Calculations on SnGe2N4 (Imma) (+2% biaxial strain in the (001) plane, other dimensions held) with HSE06@PBE yield a calculated electronic band gap of 1.40 eV.
Calculations on Sn3Zr3N8 (Imm2) with PBE yield a formation enthalpy of -0.55 eV atom⁻¹.
Calculations on Mn3HgTe4 (P-3m1) with PET-OMat-S (machine-learned potential) (remark: without LO-TO splitting) yield a highest optical phonon frequency at Γ of 184 cm⁻¹.
Calculations on WMo3N4 (P-3m1) with RPBE yield an average DOS within approximately ±0.2 eV of the Fermi level of 0.430 states/eV per atom.
Calculations on Mo4AlS8 (F-43m) with MACE-MPA-0 (machine-learned potential) yield a volume per atom of 18.1 Å^3/atom. Measurements on it find a volume of 17.65 Å³/atom (diffraction).
Calculations on HgNaAs (P4/nmm) with PBEsol yield an average DOS within approximately ±0.2 eV of the Fermi level of 0.167 states/eV per atom.
Calculations on VO2 (Pnma) with PBEsol yield a formation enthalpy of -2.43 eV atom⁻¹. Measurements on V2O4 (alpha, P21/c) find a formation enthalpy of -1427.2 kJ/mol (298 K).
Calculations on anti-Ruddlesden-Popper Ca4P2O with HSE06@PBE yield a calculated minimum direct band gap of 2.524 eV.
Calculations on ordered Mg0.75Zn0.25O (R-3m) with revPBE+D3(BJ) yield a volume per atom of 9.6 Å^3/atom.
Calculations on NbSiC2 (P63mc) (pressure: 5 GPa) with PBEsol yield a unit-cell parameter a of 3.178 Å, a c lattice constant of 10.87 Å, a ρ_calc of 5.064 g cm⁻³, a mean distance to the closest neighbouring atom of 1.937 Å, a distance from niobium to the closest atom in its first coordination shell of 2.026 Å and a largest Nb–ligand distance in the first coordination shell of 2.166 Å.
Calculations on ZnCaCd2Mg2S6 (Cm) with PBEsol yield a CBM effective mass of 0.21 m₀.
With PBEsol, we obtain for SnPb2Se3 (P-3m1) a G_Hill of 31.28 GPa, an isotropic Young's modulus in the Voigt–Reuss–Hill (VRH) scheme of 78.64 GPa, a C11 of 93.51 GPa, a C12 of 26.64 GPa, a C13 of 41.65 GPa and a C33 of 78.93 GPa.
Calculations on CsCl-type CsBr (Pm-3m) (pressure: 3 GPa) with r2SCAN yield a volume per atom of 35.3 Å^3/atom.
Calculations on Ta2NbW3 (Cmmm) (-2% biaxial strain in the (001) plane) with r2SCAN yield a largest Ta–ligand distance in the first coordination shell of 2.809 Å and a (001) out-of-plane strain of 2.542 %.
With PBEsol, we obtain for ScP2S4I (P4/mmm) an average DOS within approximately ±0.2 eV of the Fermi level of 0.282 states/eV per atom.
With SCAN, we obtain for TiS2 (P-3m1) an average DOS within approximately ±0.2 eV of the Fermi level of 0.097 states/eV per atom.
Calculations on CuSrP (P63/mmc) with RPBE+D3+SOC (remark: doubtful) yield an average DOS within approximately ±0.2 eV of the Fermi level of 0.077 states/eV per atom.
With PBE, we obtain for Al2Mo (I4/mmm) a volume per atom of 15.5 Å^3/atom.
Calculations on ScAgSe2 (P4/mmm) with PW91 yield a volume per atom of 21.5 Å^3/atom.
Calculations on PbSnS2 (R-3m) with PBEsol yield a volume per atom of 24.6 Å^3/atom.
Calculations on α-PbO (P4/nmm) (-1.5% biaxial strain in the (001) plane, other dimensions held) with LDA yield an E_strained − E_unstrained of 4.592 meV atom⁻¹ and a half-trace of the in-plane stress tensor (compression negative) of -2.709 GPa.
Calculations on SnSSe (Cm) (-0.8% (001) biaxial strain) with PBE+D3(BJ) yield a CBM effective mass of 0.44 m₀.
Calculations on FeGeSiO6 (P2) with LDA yield an avg. NN distance at the Fe site (4 neighbors) of 1.741 Å.
Calculations on RuHfPb2O6 (I4/m) (-1.2% (110) biaxial strain) with PBEsol yield a net magnetic moment μ of 0.20 μB per atom.
Calculations on Zr2CN (P3m1) with PBE yield a formation enthalpy of -1.38 eV atom⁻¹.
With PBEsol, we obtain for Mg2TiGeO6 (R3) a volume per atom of 10.0 Å^3/atom.
With WC, we obtain for Li2SeO3 (Cc) (remark: doubtful) a reciprocal of the direction-averaged inverse hole effective mass of 2.709 m₀.
With PBEsol, we obtain for ZnCoO2 (P3m1) (ferromagnetic (10-10) sheets with alternating magnetization) a ρ_calc of 5.658 g cm⁻³ and a mean distance to the closest neighbouring atom of 1.931 Å.
Calculations on Ni2Pd5Co3 (P3m1) with PBE yield a volume per atom of 13.4 Å^3/atom.
With WC, we obtain for 4H-SiC (-1% (0001) biaxial strain) a reciprocal of the direction-averaged inverse hole effective mass of 0.715 m₀. Measurements on unstrained SiC (4H, P63mc) find a hole mass of 1 m_e (density-of-states).
With PBE, we obtain for AlBP2 (P3m1) a volume per atom of 16.1 Å^3/atom.
Calculations on Hf5Te4 (I4/m) with r2SCAN yield an average DOS within approximately ±0.2 eV of the Fermi level of 0.522 states/eV per atom.